DFT results

r2SCAN gives hexagonal ordered MnSe₀.₅Te₀.₅ (P-6m2) (+0.8% (0001) biaxial strain) a magnetic moment per atom of 0.00 Bohr magnetons per atom. HSEsol predicts that a 2D sheet of CuAlTe₂ (in-plane uniaxial ε = +1.5%, ⊥ shortest lattice translation) has a computed min. direct gap of 1.844 eV. PBE predicts that Ca2ZrTiO6 (I4/m) (remark: without LO-TO splitting) has a maximum zone-center phonon frequency (no LO-TO splitting) of 799 cm⁻¹. rSCAN gives In5P2As3 (Imm2) an electron band mass of 0.03 m_0. LDA predicts that LiFePO4 (Pnma) (remark: doubtful: it includes the strain energy of another functional's geometry) has a formation energy per atom of -2.19 eV/atom. Experiment gives it a formation enthalpy of -1616 kJ/mol (triphylite, 298 K). PBEsol gives full-Heusler MnFe₂Si (+2.4% uniaxial strain parallel to [111]) a mean atomic volume of 10.7 A^3/atom. Experimentally, unstrained MnFe2Si (Fm-3m) has a volume of 10.92 Å³/atom (diffraction). LAK gives rhombohedral ordered InP₀.₈As₀.₂ (R3m) (shear strain of +4.5% between the [0001] and [1-100] directions) an electron band mass of 0.08 m_0. LAK predicts that Ba2NbSnO6 (P4/mmm) (remark: doubtful) has a near-Fermi-level density of states (DOS, window half-width ≈ 0.2 eV) of 0.191 states/eV per atom. RPBE+SOC predicts that TaNbVC2 (R3m) (+1.5% uniaxial strain along [0001]) has a near-Fermi-level density of states (DOS, window half-width ≈ 0.2 eV) of 0.418 states/eV per atom. r²SCAN+D3(BJ) gives WMoSe4 (P-6m2) (-1% biaxial strain in the (0001) plane) a lattice constant a of 3.269 Å, a lattice parameter c of 13.09 Å, a density of 8.163 g/cm3, a nearest-neighbor distance averaged over all atoms of 2.522 Å, a shortest W nearest-neighbour distance of 2.525 Å and a largest W–ligand distance in the first coordination shell of 2.525 Å. PBEsol gives tetragonal FePt₂Ni₉ (P4/mmm) (-2% uniaxial strain parallel to [001]) a magnetic moment per atom of 0.79 Bohr magnetons per atom. EAM (force field) gives hexagonal ordered W₀.₅Mo₀.₅Co₃ (P-6m2) (pressurized to 5 GPa) a mean atomic volume of 11.8 A^3/atom. PBE gives tetragonal Sr₄Al₂TaNbO₁₂ (I4/mmm) (remark: doubtful) a hole effective mass m_h* harmonically averaged over directions of 1.381 m_0. rSCAN predicts that tetragonal Ba₂CaWS₆ (I4/m) has an electron band mass of 0.43 m_0. LDA predicts that orthorhombic GeF₂ (Pnma) (-1.5% (001) biaxial strain) has an electron band mass of 1.00 m_0. AM05 gives PdNi6AuIn4 (Pmm2) (+1.6% biaxial strain in the (001) plane) a near-Fermi-level density of states (DOS, window half-width ≈ 0.4 eV) of 0.785 states/eV per atom.